MgFe2O4 (space group I41/amd) was studied in PBE0, where its magnetic moment equals 0.00 μB per atom. In experiments on MgFe2O4 (spinel, Fd-3m), the saturation moment per atom is 0.157 μB (extrapolated to 0 K).
Within GGA-PBE, Na2 Nb1 O6 Ta1 (space group P4/m) (remark: doubtful) is found to have a hole effective mass mh* harmonically averaged over directions of 1.661 m0.
Within PET-OMAD-S (machine-learned potential), Al1 Ga1 P2 (space group P-4m2) ((001)-plane biaxial strain: +2%, cell clamped out of plane) is found to have a ΔE vs. the undeformed cell of 8.766 meV/atom and an average in-plane stress (tensile positive) of 3.329 GPa.
Within GGA-PBEsol, CdSiO3 (cadmium metasilicate) (space group R-3c) (using the MgSiO3 cell parameters) is found to have a computed minimum direct band gap of 2.992 eV. In the lab, unstrained CdSiO3 (P21/c) shows a band gap of 5.1 eV (powder, 10 K, synchrotron UV-VUV luminescence excitation edge).
Within SevenNet-0 (machine-learned potential), Al2 Mg3 N4 (space group C2/c) (+3% isotropic strain within the (100) plane) is found to have a volume of 11.3 Å3/atom.
Within GGA-PBEsol, CdZnSSe (space group P3m1) (at 6 GPa) is found to have a softest optical mode frequency at q = 0 (negative if unstable) of 29.25 cm^-1.
Ga1 Ge1 In1 O4 (space group R3m) was studied in r²SCAN, where its electron band mass equals 0.29 m0.
A two-dimensional crystal of Mo1 Se4 W1 (isotropic in-plane strain of +2%) was studied in HSE03, where its E_vac − E_CBM equals 4.04 eV.
Ca1 Li1 Mg2 (space group P4/mmm) (+2.4% isotropic strain within the (001) plane) was studied in GGA-PBE, where its volume equals 26.6 Å3/atom.
Within PET-MAD-S 1.6 (machine-learned potential), Al10 Mo1 Ni1 (space group P312) (-1.5% isotropic strain within the (0001) plane) is found to have a ΔE vs. the undeformed cell of 5.276 meV/atom and an average in-plane stress (tensile positive) of -4.141 GPa.
Within r²SCAN, GeSi3 (space group Imm2) (+1.5% biaxial strain in the (010) plane) is found to have a computed band-gap energy of 0.56 eV.
Within LAK, rock-salt niobium carbide (space group Fm-3m) (+2.25% isotropic strain within the (001) plane) is found to have a softest optical mode frequency at q = 0 (negative if unstable) of 428.5 cm^-1.
Within GGA-PBE, Cd2 Cu1 O4 Sn1 (space group P4mm) is found to have a computed band-gap energy of 0.00 eV.
N3 Ti1 Zr2 (space group I4/mmm) was studied in revTPSS (remark: doubtful: it includes the strain energy of another functional's geometry), where its E_form equals -1.79 eV atom⁻¹.
Ge1 Mn1 O6 Sr2 (space group P-3m1) was studied in GGA-PBEsol (remark: not the ground state; doubtful), where its electron band mass equals 1.74 m0.
Au3Sb (space group Pmmn) was studied in GGA-PBEsol, where its volume equals 19.0 Å3/atom.
Li2 Nb1 O6 Ta1 (space group R3) (-1.2% isotropic strain within the (0001) plane) was studied in HSE, where its computed band-gap energy equals 5.05 eV.
Within LDA, NaCrSe2 (space group R-3m) (+0.75% uniaxial strain along [1-100]) (remark: doubtful) is found to have an electron band mass of 0.33 m0.
Ba1 O6 Pb1 Sn2 (space group Amm2) (+3% isotropic strain within the (001) plane) was studied in HSE06@PBE, where its computed band-gap energy equals 1.63 eV.
Within PET-MAD-S 1.6 (machine-learned potential), MgGeN2 (magnesium germanium nitride) (space group P3m1) (-0.5% isotropic strain within the (0001) plane) is found to have a ΔE vs. the undeformed cell of 0.630 meV/atom and an average in-plane stress (tensile positive) of -1.703 GPa.
A sheet of Cd2SSe was studied in HSE03 (remark: doubtful), where its ionization energy equals 5.21 eV.
Within RPBE, Cs1 K4 (space group C2/m) (remark: doubtful) is found to have a density of states at the Fermi energy of 0.760 states/eV per atom.
alpha-germanium nitride (uniaxial strain ε = +2.4% along [0001]) was studied in GGA-PBEsol, where its ΔE vs. the undeformed cell equals 5.722 meV/atom and its uniaxial tensile stress (negative in compression) equals 6.228 GPa.
Al1 B2 N3 (space group Cm) (uniaxial strain ε = +1% along [001]) was studied in GW (G0W0@PBE), where its computed band-gap energy equals 4.22 eV.